At the hybrid DFT (HSE06) level, Cs2InBr4Cl (I4mm) shows a calculated smallest direct gap of 3.929 eV.
According to r2SCAN0, Cu6V2S4TeSe3 (Cm) has a calculated smallest direct gap of 2.649 eV.
At the DFT (PBEsol) level, CsSbCl6 (R-3m) shows a calculated smallest direct gap of 1.706 eV.
At the revM06 level, chalcopyrite cadmium silicon arsenide ((100) biaxial strain, ε_∥ = -2.25%, ε_⊥ = 0) shows a calculated smallest direct gap of 2.882 eV. Measurements on unstrained CdSiAs2 (chalcopyrite, I-42d) find a band gap of 1.6 eV (298 K).
According to r2SCAN0, CdZnGeSe₄ (No. 82) (biaxial ε_∥ = -1.5%, (001) plane) has a calculated smallest direct gap of 2.753 eV.
According to hybrid DFT (HSE06), SnGe7 (P-4m2) has a calculated smallest direct gap of 0.320 eV. In the lab, SnGe7 (alloy, Fd-3m) shows a band gap of 0.44 eV (film, 295 K, micro-photoluminescence peak of the direct band-edge emission).
According to TASK, Pb₄CdSe₅ (No. 71) has a calculated smallest direct gap of 1.661 eV.
At the HSE06+D3(BJ) level, C18H10Cl2O2S2 (P-1) (-1.2% uniaxial strain along [100]) shows a calculated smallest direct gap of 2.025 eV. In experiments on unstrained C18H10Cl2O2S2 (P-1), the optical gap is 2.08 eV (295 K, optical spectroscopy).
According to GW (G0W0 from r2SCAN), SrPS₄ (No. 2) has a calculated smallest direct gap of 3.959 eV.
According to HSEsol, Ba₂CdSeO₆ (No. 225) has a calculated smallest direct gap of 1.872 eV.
At the hybrid DFT (HSE06) level, Cu₆TaVTe₈ (No. 115) (biaxial ε_∥ = +3%, (110) plane) shows a calculated smallest direct gap of 1.656 eV, a hole mass (harmonic mean over directions) of 0.444 m_e, an energy relative to the unstrained cell of 7.368 meV/atom and a mean in-plane stress, positive in tension of 1.608 GPa.
At the DFT (LDA) level, ZnS (zinc sulphide) (No. 63) shows a calculated smallest direct gap of 2.028 eV. Experimentally, ZnS (sphalerite, F-43m) has a band gap of 3.6 eV (at Γ).
At the DFT (r2SCAN) level, SnPSe (No. 52) (biaxial ε_∥ = -2%, (001) plane) shows a calculated smallest direct gap of 1.797 eV.
At the DFT (LDA) level, Cs₂TlCl₅ (No. 107) (-1.5% [110] uniaxial strain) shows a calculated smallest direct gap of 1.882 eV.
At the HSE06@PBE level, In2AlSb3 (Imm2) shows a calculated smallest direct gap of 0.778 eV.
According to LAK, C₄H₇BrINSe₂ (No. 9) (using the C₄H₇BrINS₂ cell parameters) has a calculated smallest direct gap of 2.904 eV.
According to DFT (r2SCAN), Pb₂Sc₂O₅ (No. 123) (using the Ba₂Sc₂O₅ cell parameters) has a calculated smallest direct gap of 1.262 eV.
At the hybrid DFT (HSE06) level, CuC₂N₃ (copper(I) dicyanamide) (No. 62) shows a calculated smallest direct gap of 4.173 eV.
At the mTASK level, CaBAsO5 (P3121) shows a calculated smallest direct gap of 5.348 eV.
At the hybrid DFT (HSE06) level, In2Al3P2Sb3 (R3m) shows a calculated smallest direct gap of 0.416 eV.
At the DFT (PBEsol) level, Ba₂Ca₂Cd₂AsPBi₂ (No. 8) shows a calculated smallest direct gap of 0.242 eV.
According to DFT (PBEsol), HP3-silicon disulfide (+2.4% [110]/[001] shear strain) has a calculated smallest direct gap of 2.992 eV.
At the MVS level, LiNbS₂ (No. 187) shows a calculated smallest direct gap of 1.378 eV.
At the PBEsol0 level, SnGeSc₄S₈ (No. 160) shows a calculated smallest direct gap of 2.316 eV.
At the HSE06+D3(BJ) level, Lu₂CCl₂ (No. 164) (using the Sc₂CCl₂ cell parameters) shows a calculated smallest direct gap of 1.343 eV and a hole mass (harmonic mean over directions) of 0.863 m_e.
According to B3PW91, MgTiF₆ (magnesium hexafluorotitanate) (No. 163) (+3% [0001] uniaxial strain) has a calculated smallest direct gap of 7.125 eV.
At the HSE06@PBE level, LiTaO₃ (lithium tantalate) (No. 63) shows a calculated smallest direct gap of 5.666 eV. In the lab, LiTaO3 (R3c) shows a smallest direct gap of 4.9 eV (298 K).
According to HSE12s, LiLa₂AuO₂S₂ (No. 115) has a calculated smallest direct gap of 2.496 eV and a hole mass (harmonic mean over directions) of 0.681 m_e.
According to HSE12s, LiLa₂AgO₂S₂ (No. 115) has a calculated smallest direct gap of 3.450 eV and a hole mass (harmonic mean over directions) of 0.695 m_e.
According to HSE06+D3, CS₂ (carbon disulfide) (No. 136) (biaxial ε_∥ = +1.5%, (001) plane) has a calculated smallest direct gap of 4.136 eV.
At the DFT (LDA) level, BaCr2O5 (Pmmn) (+3% uniaxial strain along [001]) (remark: doubtful: the gap is so narrow that the bands may be crossed or inverted) shows a calculated smallest direct gap of 0.112 eV.
At the HSE06+D3 level, In₂Te₂ClBr (No. 8) shows a calculated smallest direct gap of 2.440 eV and a hole mass (harmonic mean over directions) of 0.978 m_e.